formula & space group & case & theory & calculated smallest direct gap [eV] & experimental value \\
\hline
hexagonal lanthanum(III) chloride & P6₃/m & - & HSE & 5.735 & band gap = 7.0 eV \\
GaAl3Sb2As2 & P-4m2 & - & WC & 0.767 & - \\
trigonal Cd₂HgS₃ & P3m1 & - & HSE06@PBE & 1.328 & - \\
CuAu-ordered GaAs₀.₅P₀.₅ & P-4m2 & - & GGA-PBE & 0.750 & GaAs0.5P0.5 (alloy, F-43m): smallest direct gap = 2.04 eV (polycrystal, 1e+17 carriers per cm³, 300 K, electroreflectance) \\
rhombohedral CdPbSe₂ & R-3m & - & PBE0@PBE & 1.655 & - \\
trigonal Al₃AsP₂ & P3m1 & - & GW (G0W0 from LDA) & 2.893 & - \\
trigonal carborundum & P3m1 & under uniaxial strain of -2% in the [1-100] direction & GGA-PBEsol & 1.947 & unstrained SiC (cubic, F-43m): smallest direct gap = 6.0 eV (300 K) \\
wurtzite boron nitride & - & under 3 GPa & PW91 & 8.298 & BN (hexagonal (layered), P63/mmc): smallest direct gap = 6.42 eV (film, 300 K, photocurrent excitation spectroscopy) \\
tetragonal ordered Sc₀.₂₅In₀.₂₅Al₀.₅N & P4mm & - & PBE0 & 2.614 & - \\
CuAu-ordered GaAlN2 & P-4m2 & - & HSE & 4.183 & - \\
GaAl2P3 & I-4m2 & - & HSE06@PBE & 2.593 & - \\
BeZnS2 & P-4m2 & - & GW (G0W0 from PBE) & 4.411 & - \\
ScIn2GaN4 & R-3m & - & GGA-PBEsol & 1.313 & - \\
wurtzite zinc(II) sulfide & P6₃mc & under uniaxial strain of -2% in the [0001] direction & HSE06@PBE & 3.541 & unstrained ZnS (2H, P63mc): band gap = 3.91 eV (2 K, gap at Gamma) \\
c-boron monoarsenide & - & biaxially strained by +1.2% in the (110) plane & DFT-LDA & 3.139 & unstrained BAs (F-43m): smallest direct gap = 4.12 eV (298 K, ellipsometry) \\
tetragonal ordered InP₀.₇₅As₀.₂₅ & I-42m & lattice fixed to that of In₄P₃Sb & HSEsol & 0.748 & - \\
zinc blende cadmium(II) selenide & - & under uniaxial strain of -2.4% in the [001] direction, other dimensions fixed & HSE06@PBE & 1.382 & unstrained CdSe (zincblende, F-43m): band gap = 1.7 eV (300 K) \\
delafossite copper(I) gallium oxide & - & - & GGA-PBEsol & 1.650 & CuGaO2 (Pna21): band gap = 1.47 eV (powder, diffuse reflectance absorption edge) \\
tetragonal C₂HfSn & P-4m2 & - & vdW-DF-cx & 0.798 & - \\
CsAu & Pm-3m & - & HSE & 1.524 & - \\
half-Heusler TiNiGe & F-43m & - & DFT-LDA & 1.337 & - \\
rock salt strontium monotelluride & Fm-3m & under uniaxial strain of -3% in the [001] direction & GGA-PBE & 2.370 & unstrained SrTe (Fm-3m): smallest direct gap = 3.6 eV (optical spectroscopy) \\
cubic CsK₂P & Fm-3m & - & MS2 & 1.782 & - \\
beta-cristobalite silicon dioxide & I-42d & under uniaxial strain of -2% in the [001] direction & WC & 5.967 & unstrained SiO2 (P42/mnm): optical gap = 8.75 eV (single crystal, 290 K, optical absorption threshold) \\